{"formula": "CsRbHfF6", "sg": "P3m1, No. 156", "xc": "PET-MAD-S 1.6 (machine-learned potential)", "energy of formation [eV/atom]": -3.72}
{"formula": "(110)-oriented TiCrH surface", "sg": "Amm2, No. 38", "case": "6.2 Å film", "xc": "DFT (PBE)", "remark": "doubtful: it includes the strain energy of another functional's geometry", "surface energy [J/m2]": 2.29}
{"formula": "CoAgAl2", "sg": "P4/mmm, No. 123", "xc": "r2SCAN meta-GGA", "computed band gap [eV]": 0.00}
{"formula": "CuV2O6", "sg": "P-1, No. 2", "xc": "DFT (PBEsol)", "net moment [μB/atom]": 0.11}
{"formula": "fcc Ni", "expt.": "saturation moment per atom = 0.605 μB (absolute saturation)", "xc": "DFT (PBE)", "net moment [μB/atom]": 0.62}
{"formula": "KLaTiO4", "sg": "P4/nmm", "case": "(100) surface, 3.8 Å film", "xc": "DFT (PBEsol)", "surface energy [J/m2]": 0.72}
{"formula": "Sn3GeSe8", "sg": "P-3m1, No. 164", "xc": "PET-OMat-S+D3(BJ) (machine-learned potential)", "volume [Å³/atom]": 24.5}
{"formula": "HfGeTiSiO8", "sg": "I-4m2, No. 119", "xc": "WC", "remark": "doubtful: it includes the strain energy of another functional's geometry", "energy of mixing from HfGeSi2O8 and HfGeTi2O8 in the I-4m2 structure [meV/atom]": 72.07}
{"formula": "Zn2SeTe", "sg": "P3m1, No. 156", "xc": "DFT (PBEsol)", "volume [Å³/atom]": 25.1}
{"formula": "rutile SnO2", "sg": "P42/mnm", "case": "(001) surface, 6.5 Å film", "expt.": "SnO2 (P42/mnm): ionisation energy = 8.6 eV", "xc": "DFT (PBE)", "ionization energy [eV]": 6.92}
{"formula": "HfZrO4", "sg": "Pban", "case": "La substituting for Zr, 1 in 4", "xc": "MACE-MPA-0 (machine-learned potential)", "substitution energy [eV]": 1.74}
{"formula": "vacancy-ordered double perovskite Rb2SnCl6", "case": "Bi_{Sn} center, 1 in 4", "xc": "r2SCAN meta-GGA", "net spin moment of the cell [μB]": 1, "largest spin moment on one atom [μB]": 0.134}
{"formula": "(11-20)-oriented Mg4S2SeTe surface", "sg": "P3m1, No. 156", "case": "4.2 Å film", "xc": "DFT (PBE)", "remark": "doubtful: it includes the strain energy of another functional's geometry", "surface energy [J/m2]": 0.39}
{"formula": "(11-20)-oriented Al4PAsSb2 surface", "sg": "R3m, No. 160", "case": "10.5 Å film", "xc": "MACE-MPA-0 (machine-learned potential)", "surface energy [J/m2]": 0.50}
{"formula": "WSeTe", "sg": "R3m", "case": "sheet, 2 layers", "xc": "r2SCAN+D3(BJ)", "remark": "doubtful", "electron affinity [eV]": 3.26}
{"formula": "MgGaAl14", "sg": "R-3m", "xc": "DFT-LDA", "remark": "doubtful", "energy of formation [eV/atom]": -0.01}
{"formula": "Al6P2AsSb3", "sg": "Pmm2", "case": "neutral Sb vacancy (site 3 of 3), 48-atom cell", "xc": "DFT (PBEsol)", "remark": "doubtful: the moment doesn't fit the electron count, so bands are partly filled on this k-mesh", "net spin moment of the cell [μB]": 0.852, "largest spin moment on one atom [μB]": 0.056}
{"formula": "GaAlPAs", "sg": "Pmm2, No. 25", "case": "In_{Al} center, 1 in 8", "xc": "SCAN", "remark": "doubtful: it includes the strain energy of another functional's geometry", "substitution energy [eV]": 0.81}
{"formula": "Ti2SiTe6", "sg": "C2/m", "xc": "PET-OMat-S (machine-learned potential)", "energy of formation [eV/atom]": -0.46}
{"formula": "(0001)-oriented hcp Fe surface", "case": "7.7 Å film", "xc": "DFT (PBEsol)", "remark": "doubtful", "mean distance to the nearest neighbour [Å]": 2.327, "distance between the film's outermost nuclei [Å]": 5.650, "shortest distance between two atoms [Å]": 2.327}
{"formula": "MoC", "sg": "P63/mmc", "case": "(10-10) surface, 5.0 Å film", "xc": "PW91", "remark": "doubtful: it includes the strain energy of another functional's geometry", "surface energy [J/m2]": 2.29}
{"formula": "ZnCr2O4", "sg": "Fd-3m", "case": "neutral Cr vacancy, 28-atom cell", "xc": "DFT (PBEsol)", "remark": "not the ground state", "mean outward shift of the defect site's first shell of neighbours [Å]": 0.200, "largest shift of a host atom [Å]": 0.267}
{"formula": "Li3Al2GaS6", "sg": "C2, No. 5", "xc": "GW (G0W0@PBE)", "computed band gap [eV]": 3.48}
{"formula": "Bi2InSbTe3Se3", "case": "two-dimensional (2D) nanosheet", "xc": "r2SCAN+D3(BJ)", "remark": "doubtful", "ionization energy [eV]": 5.64}
{"formula": "NbW2CN2", "sg": "C2", "case": "(100) surface, 6.1 Å film", "xc": "r2SCAN meta-GGA", "surface energy [J/m2]": 3.30}
{"formula": "Mg4ZnO5", "sg": "I4/m", "case": "(110) surface, 9.4 Å film", "xc": "DFT (PBE)", "ionization energy [eV]": 4.75}
{"formula": "Si5GeN8", "sg": "Pm, No. 6", "case": "Si_{i}^{0} center, 28-atom cell", "xc": "GFN1-xTB (tight binding)", "remark": "doubtful", "computed widest gap near the Fermi level [eV]": 1.752}
{"formula": "Si", "sg": "Ia-3", "expt.": "volume = 18.26 Å³/atom (diffraction)", "xc": "DFT (PBEsol)", "volume [Å³/atom]": 18.0}
{"formula": "rutile-type SiO2", "case": "P_{O} center, under +1% of biaxial strain in the (001) plane, 1 in 16", "xc": "HSE06@PBE", "computed gap between filled and empty levels [eV]": 2.117, "net spin moment of the cell [μB]": 1, "largest spin moment on one atom [μB]": 0.339}
{"formula": "InGaP2", "sg": "Cm, No. 8", "xc": "DFT (PBE)", "lattice constant a [Å]": 13.41, "lattice constant b [Å]": 4.045, "lattice constant c [Å]": 7.039, "density [g/cm³]": 4.351, "mean distance to the nearest neighbour [Å]": 2.434, "β of the conventional cell [°]": 99.84}
{"formula": "(11-20)-oriented PdAuSn2 surface", "sg": "P-3m1, No. 164", "case": "8.5 Å film", "xc": "DFT (PBEsol)", "remark": "doubtful: it includes the strain energy of another functional's geometry", "surface energy [J/m2]": 0.99}
{"formula": "Co", "case": "(0001) thin film, about 14 Å thick, with Ir for the outermost Co", "xc": "DFT (PBE)", "density of states within about 0.2 eV of the Fermi level [states/eV per atom]": 1.032, "spin polarisation near the Fermi level [%]": -34.29, "largest spin moment on one atom [μB]": 1.729}